{"compound": "ordered In0.25Ga0.75N", "space_group": "Cm", "method": "GLLB-SC", "me* [m0]": 0.13}
{"compound": "Cu2AsBr", "space_group": "P3m1", "method": "r2SCAN meta-GGA", "electronic DOS in a window of about ±0.2 eV centered on the Fermi energy [states/eV per atom]": 0.296, "mean Fermi velocity ⟨vF⟩ [10⁵ m/s]": 5.803}
{"compound": "Sc2InN3", "space_group": "Immm", "system": "-1.2% biaxial strain parallel to (001)", "method": "PET-OMAD-S (machine-learned potential)", "energy difference ΔE with respect to the unstrained lattice [meV atom⁻¹]": 4.356, "average in-plane stress (σxx + σyy)/2 (tensile > 0) [GPa]": -5.088}
{"compound": "willemite-II Si3N4", "space_group": "I-43d", "system": "-1% uniaxial strain along [111]", "method": "PET-OMAD-S (machine-learned potential)", "lowest optical-branch frequency at the BZ center (negative for an imaginary mode) [cm^-1]": 262.1}
{"compound": "B2 NbRu", "space_group": "Pm-3m", "method": "AM05", "electronic DOS in a window of about ±0.2 eV centered on the Fermi energy [states/eV per atom]": 1.525, "mean Fermi velocity ⟨vF⟩ [10⁵ m/s]": 3.308}
{"compound": "Co2SiO4", "space_group": "P2_1/c", "method": "PBE+U", "magnetic moment [Bohr magnetons per atom]": 0.00}
{"compound": "PdPtTe2", "space_group": "P-3m1", "method": "GGA-PBE", "electronic DOS in a window of about ±0.2 eV centered on the Fermi energy [states/eV per atom]": 0.532, "mean Fermi velocity ⟨vF⟩ [10⁵ m/s]": 5.612}
{"compound": "ordered GaAs0.75Sb0.25", "space_group": "Pmm2", "method": "r2SCAN meta-GGA", "lowest optical-branch frequency at the BZ center (negative for an imaginary mode) [cm^-1]": 58.53}
{"compound": "BaSi", "space_group": "Cmcm", "system": "pressure: 0.5 GPa", "method": "SevenNet-l3i5 (machine-learned potential)", "cell volume per atom [Å^3/atom]": 31.4, "lab value": "BaSi (Cmcm) at ambient pressure: volume 30.97 Å³/atom (diffraction)"}
{"compound": "BaMnSn2", "space_group": "I4/mmm", "method": "GGA-PBE", "electronic DOS in a window of about ±0.2 eV centered on the Fermi energy [states/eV per atom]": 0.816, "largest single-site spin moment (m_max) [μ_B]": 3.474}
{"compound": "Ta2CoAl", "space_group": "Pmmm", "method": "GGA-PBEsol", "cell volume per atom [Å^3/atom]": 14.9}
{"compound": "ordered Mg0.5Zn0.5Br2", "space_group": "Cmmm", "method": "PBE+D3", "remark": "doubtful", "lowest optical-branch frequency at the BZ center (negative for an imaginary mode) [cm^-1]": -27.29}
{"compound": "Sc3Ga5BAl3N12", "space_group": "P31m", "system": "-2% biaxial strain in the (10-10) plane", "method": "PET-MAD-S 1.6 (machine-learned potential)", "energy difference ΔE with respect to the unstrained lattice [meV atom⁻¹]": 9.794, "average in-plane stress (σxx + σyy)/2 (tensile > 0) [GPa]": -6.917}
{"compound": "MgScSe2I", "space_group": "I-4m2", "system": "at 4.5 GPa", "method": "r2SCAN meta-GGA", "calculated Eg^dir [eV]": 2.257}
{"compound": "Sn4TeS3Se4", "space_group": "P3m1", "method": "DFT-LDA", "harmonic mean of the directional hole effective masses [m0]": 0.607}
{"compound": "RuNiAl2", "space_group": "P4/mmm", "system": "ε_[001] = +1.6%, uniaxial", "method": "PET-OMat-S (machine-learned potential)", "cell volume per atom [Å^3/atom]": 12.9}
{"compound": "TaV2N3", "space_group": "P-6m2", "system": "keeping the TaNb2N3 lattice", "method": "DFT-LDA", "mean nearest-neighbour (NN) spacing [Å]": 2.184, "mean bond length between the V site and its 6 nearest neighbours [Å]": 2.172}
{"compound": "Zr3Fe4Sb2", "space_group": "P-62m", "method": "GGA-PBEsol", "formation energy [eV atom⁻¹]": -0.40}
{"compound": "CaCeFe2O6", "space_group": "R32", "method": "GGA-PBEsol", "cell volume per atom [Å^3/atom]": 10.6}
{"compound": "SrAl2SnO6", "space_group": "R32", "method": "GGA-PBEsol", "me* [m0]": 0.26}
{"compound": "HfMn3Fe3Ge6", "space_group": "P2", "system": "ε_[100] = +2%, uniaxial", "method": "GGA-PBEsol", "electronic DOS in a window of about ±0.4 eV centered on the Fermi energy [states/eV per atom]": 0.711, "degree of spin polarisation around EF [%]": -26.39, "largest single-site spin moment (m_max) [μ_B]": 1.911, "energy difference ΔE with respect to the unstrained lattice [meV atom⁻¹]": 4.341, "axial stress under uniaxial loading (tensile positive) [GPa]": 5.165}
{"compound": "Eu2IrZn3", "space_group": "P6_3/mmc", "method": "PBE+U", "magnetic moment [Bohr magnetons per atom]": 2.39}
{"compound": "MgNiO2", "space_group": "R-3m", "system": "-2.4% biaxial strain parallel to (0001)", "method": "rigid-ion Morse (force field)", "energy difference ΔE with respect to the unstrained lattice [meV atom⁻¹]": 13.09, "average in-plane stress (σxx + σyy)/2 (tensile > 0) [GPa]": -9.716}
{"compound": "HfZr2TiO8", "space_group": "Amm2", "method": "GGA-PBE", "calculated Eg^dir [eV]": 2.943}
{"compound": "ordered Si0.5Ge0.5", "space_group": "Imm2", "system": "-1.5% biaxial strain parallel to (100)", "method": "GGA-PBEsol", "energy difference ΔE with respect to the unstrained lattice [meV atom⁻¹]": 5.817, "average in-plane stress (σxx + σyy)/2 (tensile > 0) [GPa]": -2.864}
{"compound": "ZnCd5Te6", "space_group": "P31m", "method": "r2SCAN meta-GGA", "formation energy [eV atom⁻¹]": -0.56}
{"compound": "HgMg2S2Se", "space_group": "Imm2", "method": "SevenNet-0+D3(BJ) (machine-learned potential)", "bulk modulus B0 [GPa]": 52}
{"compound": "Ba3Hf2SnO9", "space_group": "Cmmm", "system": "at 10 GPa", "method": "GGA-PBE", "remark": "doubtful", "harmonic mean of the directional hole effective masses [m0]": 1.156}
{"compound": "Sc2GaY2N5", "space_group": "I4/mmm", "system": "+1% uniaxial strain along [100], other dimensions held", "method": "LAK", "calculated band gap Eg [eV]": 0.90}
{"compound": "LaScO3", "space_group": "P3m1", "system": "at 8 GPa", "method": "GGA-PBEsol", "remark": "doubtful", "harmonic mean of the directional hole effective masses [m0]": 2.212}
{"compound": "CaAl2SnO6", "space_group": "R32", "system": "pressure: 15 GPa", "method": "revPBE+D3(BJ)", "calculated band gap Eg [eV]": 1.46}
{"compound": "CaF2-type CoSi2", "method": "GGA-PBE", "elastic constant C44 [GPa]": 85.53, "lab value": "C44 84 GPa (single crystal, 298 K, ultrasonic)"}